Computed values

PET-MAD-S 1.6+D3(BJ) (machine-learned potential) gives Sb₂Te₃ (R3̄m, no. 166) ((0001) plane strained biaxially by +1%, remaining dimensions unchanged) (remark: without LO-TO splitting) a top optical phonon of 176 cm-1. In the lab, unstrained Sb2Te3 (R-3m) shows a highest zone-centre phonon of 166.4 cm⁻¹ (Raman).
DFT-PBEsol predicts that BaSrTi₂O₆ (Pm, no. 6) (+1.6% (100) biaxial strain) has a volume of 13 Å³/atom.
PET-OMat-S (machine-learned potential) predicts that matlockite (PbFCl) (at a pressure of 4 GPa) has a volume of 20 Å³/atom. Experimentally, PbFCl (P4/nmm) at ambient pressure has a volume of 20.31 Å³/atom (diffraction).
DFT-PBEsol gives TiTa₂Nb₃N₆ (P3m1, no. 156) (-0.8% (0001) biaxial strain) a volume of 10 Å³/atom.
DFT-PBEsol predicts that B2 VRu has a lattice constant a of 2.970 Å, a density of 9.640 g/cm³ and a mean distance to the nearest neighbour of 2.572 Å. Measurements on it find a = 3 Å (diffraction).
DFT-PBEsol gives Sb₄Bi₃Cl₃ (C2/m, no. 12) a volume of 31 Å³/atom.
PBE+D3(BJ) predicts that ordered ZrSe₀.₅Te₁.₅ (P3m1, no. 156) has a shear modulus (Hill average) of 13.95 GPa, a Young's modulus (Hill average) of 36.91 GPa, an elastic constant C11 of 81.21 GPa, an elastic constant C12 of 31.89 GPa, an elastic constant C13 of 16.86 GPa and an elastic constant C33 of 42.17 GPa.
DFT (r2SCAN) predicts that In₅N₂P₃ (Cm, no. 8) (-3% (112̄0) biaxial strain) has a lattice constant a of 6.572 Å, a lattice constant b of 4.016 Å, a lattice constant c of 15.86 Å, a density of 5.569 g/cm³, a mean distance to the nearest neighbour of 2.291 Å and a shortest distance from P to its first shell of neighbours of 2.448 Å.
DFT-PBEsol predicts that GeSi₅ (Imm2, no. 44) (ε_[001] = +1%, uniaxial) has a lattice constant a of 3.865 Å, a lattice constant b of 11.59 Å, a lattice constant c of 5.530 Å, a density of 2.857 g/cm³, a mean distance to the nearest neighbour of 2.364 Å and a shortest distance from Ge to its first shell of neighbours of 2.400 Å.
DFT-PBE predicts that Pt₆PbSb (P4/mmm, no. 123) (ε_[110] = +0.75%, uniaxial) has a volume of 17 Å³/atom.
BLYP predicts that W₄VN₅ (I4/m, no. 87) (at a pressure of 1.5 GPa) has a spin polarisation near the Fermi level of 56.02 %.
DFT-PBEsol predicts that Cu₂GaInO₄ (P3̄m1, no. 164) has a shear modulus (Hill average) of 43.54 GPa, a Young's modulus (Hill average) of 118.8 GPa, an elastic constant C11 of 188.2 GPa, an elastic constant C12 of 86.53 GPa and an elastic constant C13 of 111.0 GPa.
DFT (r2SCAN) predicts that CdSbS2Br (C2/m) (+1.5% uniaxial strain along [100]) has a calculated smallest direct gap of 1.896 eV.
DFT-PBEsol predicts that TaVO5 (P2/m) has a shortest distance from O to its first shell of neighbours of 1.660 Å and a longest distance from O to its first shell of neighbours of 2.099 Å.
DFT-PBEsol predicts that a sheet of SnBiSbTe4 (+1% biaxial strain in its plane) has a mean electron mass of 0.10 m_e.
DFT-PBE predicts that ferroelectric LiTaO₃ (R3c, no. 161) has a volume of 11 Å³/atom. Experiment gives LiTaO3 (R3c) a volume of 10.56 Å³/atom (diffraction).